DFT results

revPBE gives PdNi3Ag2Sn2 (Pm) (+1.5% biaxial strain in the (010) plane) a volume of 16 Å3/atom.
PET-MAD-S 1.6+D3(BJ) (machine-learned potential) predicts that vacancy-ordered double perovskite Cs2SnI6 (-2% equibiaxial strain in (001)) has a strain energy of 2.131 meV/atom and a ⟨σ∥⟩ (tension positive) of -0.438 GPa.
HSE06@PBE predicts that Ga5AlN6 (Cm) has a computed bandgap energy of 3.6 eV.
PET-OMat-S (machine-learned potential) predicts that Hf5C2N3 (I4/mmm) (-2.4% uniaxial strain along [001]) has a strain energy of 11.24 meV/atom and an applied uniaxial stress (σ > 0 for tension) of -13.03 GPa.
PBE gives ScP2 (P6/mmm, hexagonal) a computed bandgap energy of 0.0 eV.
PET-OMat-S (machine-learned potential) gives Pt4Ni2Ge3 (Amm2, orthorhombic) (+1% strain applied along the [001] axis) (remark: doubtful: it relaxed to a cell whose proportions differ from the given one's by over 8%) a volume of 15 Å3/atom.
LDA gives TaMn2 (P63/mmc) a computed bandgap energy of 0.0 eV.
PET-OMat-S (machine-learned potential) gives InAlPAs (Pmm2, orthorhombic) (-3% equibiaxial strain in (001)) a volume of 24 Å3/atom.
SevenNet-l3i5 (machine-learned potential) predicts that Sc5InN6 (C2/m, monoclinic) has a ΔHf of -1.6 eV per atom.
PBE predicts that PdNiSi (P6_3/mmc, hexagonal) (remark: doubtful: it includes the strain energy of another functional's geometry) has a ΔHf of -0.5 eV per atom.
SevenNet-l3i5 (machine-learned potential) gives cubic CdTiO3 a volume of 12 Å3/atom. In the lab, it shows a volume of 10.55 Å³/atom (diffraction).
PBE gives CrFeZnTl (P4mm, tetragonal) (remark: not the ground state; doubtful) a density of states at the Fermi energy of 0.648 states/eV per atom and a spin polarisation of the electronic states near the Fermi level of -2.14 %.
PBEsol predicts that TaWO4 (P-6m2, hexagonal) (-1.5% equibiaxial strain in (0001)) has a mean density of states in a window of roughly ±0.2 eV centred on EF of 0.490 states/eV per atom.
SCAN gives L12 HfAl3 (Pm-3m, cubic) a volume of 17 Å3/atom.
SevenNet-l3i5+D3(BJ) (machine-learned potential) predicts that TiSiS4 (P-4m2, tetragonal) has an elastic stiffness constant C44 of 8.21 GPa and a ν (Hill average) of 0.267.
PBEsol predicts that CoPd6Si (P4/mmm, tetragonal) has a net magnetic moment μ of 0.0 μ_B/atom.
PBE+U predicts that LiEuBi (Pnma, orthorhombic) has an a of 8.124 Å, a lattice constant b of 4.917 Å and a unit-cell edge length c of 8.639 Å.
PBE gives InScN2 (R3m) a computed bandgap energy of 0.9 eV.
MACE-MPA-0 (machine-learned potential) predicts that ordered Zr0.25Hf0.75Si (Pc, monoclinic) has a ΔHf of -0.9 eV per atom.
MACE-MPA-0 (machine-learned potential) gives Zr3Ti4N7 (R3m) (-1.5% uniaxial strain along [0001]) a volume of 11 Å3/atom.
PET-OMAD-S (machine-learned potential) gives Cs3BrI2 (C2/m, monoclinic) (at a pressure of 3 GPa) a volume of 37 Å3/atom.
r2SCAN+rVV10 predicts that diopside (CaMgSi2O6) has a computed bandgap energy of 6.0 eV.
PBEsol predicts that ZrSn2N4 (R3m, rhombohedral) has a direction-averaged hole mass mh (harmonic mean) of 1.229 m0, a GH of 82.46 GPa, an aggregate Young's modulus Y (VRH) of 215.6 GPa, an elastic stiffness constant C11 of 314.8 GPa and an elastic stiffness constant C12 of 132.7 GPa.
LDA gives Ga3B3N5As (P3m1, trigonal) (remark: doubtful) a mean density of states in a window of roughly ±0.4 eV centred on EF of 0.111 states/eV per atom.
PBE gives a 2D slab of Ge2NCl (biaxial strain ε∥ = +2%) an IP of 4.7 eV.
PBE predicts that cubic double perovskite MgSr2TeO6 (Fm-3m) has a ΔHf of -2.3 eV per atom.
PW91 gives Ti5RuAlC3 (R3m, rhombohedral) a mean density of states in a window of roughly ±0.2 eV centred on EF of 0.429 states/eV per atom.
PET-OMAD-S (machine-learned potential) predicts that Na3HfF8 (Cmcm, orthorhombic) (biaxially strained by -4.5% in the (010) plane, cell otherwise fixed) has a strain energy of 16.43 meV/atom and a ⟨σ∥⟩ (tension positive) of -4.110 GPa.
PBE gives GaAlS3 (Cc, monoclinic) (+1.5% equibiaxial strain in (001)) a direction-averaged hole mass mh (harmonic mean) of 1.504 m0.
CHGNet 0.3.0 (machine-learned potential) predicts that HgAg3 (Pm-3m, cubic) has a GH of 9.93 GPa, an aggregate Young's modulus Y (VRH) of 28.36 GPa, an elastic stiffness constant C11 of 74.13 GPa, an elastic stiffness constant C12 of 60.47 GPa, an elastic stiffness constant C44 of 12.77 GPa and a ν (Hill average) of 0.427.
MACE-MPA-0 (machine-learned potential) gives W2CoAl5 (P4/mmm) a lowest zone-center optical phonon frequency (negative if imaginary) of -65.84 cm-1.
PET-MAD-S 1.6 (machine-learned potential) predicts that AlTaO4 (Pbcn, orthorhombic) (+1% equibiaxial strain in (001)) has a volume of 10 Å3/atom. In the lab, unstrained AlTaO4 (Pbcn) shows a volume of 10.06 Å³/atom (diffraction).